{"formula": "intermetallic Ag₄Cu₃Al", "sg": "I4/mmm", "case": "+1.2% axial strain in the [001] direction", "xc": "EAM (force field)", "V/N [Å3/atom]": 15.4}
{"formula": "NaCl-type NpP", "xc": "LDA", "density of states within about 0.2 eV of the Fermi energy [states/eV per atom]": 3.463, "average band velocity magnitude at EF [10⁵ m/s]": 0.932, "spin polarization near EF [%]": 84.56, "G_VRH [GPa]": 49.05, "VRH Young's modulus [GPa]": 127.8, "elastic stiffness coefficient c11 [GPa]": 303.0}
{"formula": "intermetallic HfMo₅", "sg": "Cmmm", "xc": "PBEsol", "V/N [Å3/atom]": 16.0}
{"formula": "AgAlZrTe4", "sg": "I-4", "xc": "PBEsol", "hole effective mass mh* harmonically averaged over directions [mₑ]": 0.524}
{"formula": "intermetallic Sc₃ZrPd₂", "sg": "P4/mmm", "xc": "r2SCAN", "formation energy per atom [eV atom⁻¹]": -0.61}
{"formula": "Ru₂BiO₆ (ruthenium bismuth oxide)", "sg": "P3̄1m", "xc": "PBEsol", "bulk modulus K [GPa]": 139}
{"formula": "Ba₃ZrTi₂O₉ (barium zirconium titanium oxide)", "sg": "Amm2", "xc": "DD-RSH-CAM", "calculated direct band gap [eV]": 4.621}
{"formula": "intermetallic YMn₂Ga₂", "sg": "I4/mmm", "xc": "PBEsol+DMFT", "remark": "not the ground state", "largest long-lived d-shell local moment in the paramagnetic state [μB]": 2.764, "largest instantaneous d-shell magnetic moment [μB]": 3.151}
{"formula": "half-Heusler NbIrGe", "xc": "r²SCAN+SOC", "calculated VBM–CBM gap [eV]": 0.83}
{"formula": "In₂GaAlO₆ (indium gallium aluminum oxide)", "sg": "Cm", "case": "ε_biax = +1% in the (010) plane", "xc": "LDA", "calculated VBM–CBM gap [eV]": 1.70}
{"formula": "Cu5PO4Te", "sg": "P4/nmm", "xc": "r²SCAN+D4", "hole effective mass mh* harmonically averaged over directions [mₑ]": 0.675}
{"formula": "Ga₃AlNSb₃", "sg": "R3m", "xc": "PET-MAD-S 1.6 (machine-learned potential)", "wavenumber of the lowest-lying optical phonon at the Brillouin zone centre (negative if imaginary) [cm-1]": -58.09}
{"formula": "Nb₇C₂N₅", "sg": "Immm", "case": "ε_biax = +2% in the (010) plane", "xc": "SCAN+rVV10", "density of states within about 0.4 eV of the Fermi energy [states/eV per atom]": 0.409}
{"formula": "CsAlS₂ (cesium aluminum sulfide)", "sg": "C2/c", "case": "-0.75% axial strain in the [010] direction", "xc": "HLE17", "calculated direct band gap [eV]": 4.693}
{"formula": "intermetallic Fe₂CoNi₅", "sg": "Pmmm", "case": "-1.2% axial strain in the [001] direction", "xc": "PBEsol", "V/N [Å3/atom]": 10.5}
{"formula": "C2H2N2S2", "sg": "Pbca", "case": "at 4.5 GPa", "xc": "HSE06+D3(BJ)", "V/N [Å3/atom]": 11.4, "expt.": "C2H2N2S2 (Pbca) at ambient pressure: volume = 14.53 Å³/atom (296 K, diffraction)"}
{"formula": "ordered Ag₂In₀.₅Ga₀.₅", "sg": "Cmcm", "xc": "PBEsol", "V/N [Å3/atom]": 17.5}
{"formula": "intermetallic CsRbCa₂Bi₂", "sg": "P4mm", "xc": "PBEsol", "remark": "without LO-TO splitting", "maximum zone-center phonon frequency (no LO-TO splitting) [cm-1]": 184}
{"formula": "AgZn₂GaO₄ (silver zinc gallium oxide)", "sg": "C2", "xc": "r²SCAN+rVV10", "calculated VBM–CBM gap [eV]": 0.42}
{"formula": "Bi₄S₂TeSeCl₄", "sg": "Cm", "xc": "LDA", "remark": "doubtful", "hole effective mass mh* harmonically averaged over directions [mₑ]": 1.608}
{"formula": "Nb₃Si₂ (niobium silicide)", "sg": "P4/mbm", "xc": "PBEsol", "V/N [Å3/atom]": 15.6}
{"formula": "LaNiRuGe₂ (lanthanum nickel ruthenium germanide)", "sg": "I4̄m2", "xc": "HSE06", "V/N [Å3/atom]": 17.9}
{"formula": "C₃₁H₁₉N₃", "sg": "Cc", "case": "ε_biax = -0.5% in the (001) plane", "xc": "r²SCAN+D3(BJ)", "remark": "doubtful: the cell isn't fully relaxed", "hole effective mass mh* harmonically averaged over directions [mₑ]": 4.201, "mean in-plane stress σ∥ (positive = tensile) [GPa]": -0.012}
{"formula": "intermetallic Ta₂Ru₄CoNi", "sg": "P4/mmm", "case": "-3% axial strain in the [001] direction", "xc": "r2SCAN", "mean transverse strain ε_trans [%]": 1.310}
{"formula": "SnGe₃Si₁₀", "sg": "R3m", "case": "ε_biax = +1% in the (0001) plane", "xc": "PBEsol", "V/N [Å3/atom]": 21.7}
{"formula": "intermetallic V₂FeNi₃", "sg": "P4/mmm", "xc": "LDA", "density of states within about 0.2 eV of the Fermi energy [states/eV per atom]": 0.878, "spin polarization near EF [%]": -0.44, "largest local magnetic moment (spin contribution) [μB]": 2.300}
{"formula": "WMo₂S₆ (tungsten molybdenum sulfide)", "case": "2D sheet, isotropic in-plane strain of +4.5%", "xc": "rev-vdW-DF2", "E_vac − E_CBM [eV]": 5.04}
{"formula": "intermetallic Ca₂MgAg₄Ga₃", "sg": "P4̄m2", "xc": "PBEsol", "V/N [Å3/atom]": 20.6}
{"formula": "Ni₃Sb (nickel antimonide)", "sg": "I4/mmm", "xc": "OFR2", "formation energy per atom [eV atom⁻¹]": -0.11, "expt.": "Ni3Sb (δ, Pmmn): formation enthalpy = -0.195 eV/atom"}
{"formula": "ZnIn2Se4", "sg": "R3m", "case": "+2% biaxial strain in the (0001) plane", "xc": "rev-vdW-DF2", "V/N [Å3/atom]": 27.4, "expt.": "unstrained ZnIn2Se4 (I-4): volume = 26.60 Å³/atom (diffraction)"}
{"formula": "KYIn₂Cl₆ (potassium yttrium indium chloride)", "sg": "R3", "case": "R3 chemical order, 70% hetero-pairs", "xc": "WC", "remark": "doubtful: it includes the strain energy of another functional's geometry", "ΔE relative to the R3 ordered structure (100% unlike pairs) [meV per atom]": 1.282}
{"formula": "intermetallic Sr₂AuSn", "sg": "Amm2", "xc": "MACE-MPA-0 (machine-learned potential)", "remark": "doubtful: it relaxed to a cell whose proportions differ from the given one's by over 8%", "V/N [Å3/atom]": 33.2}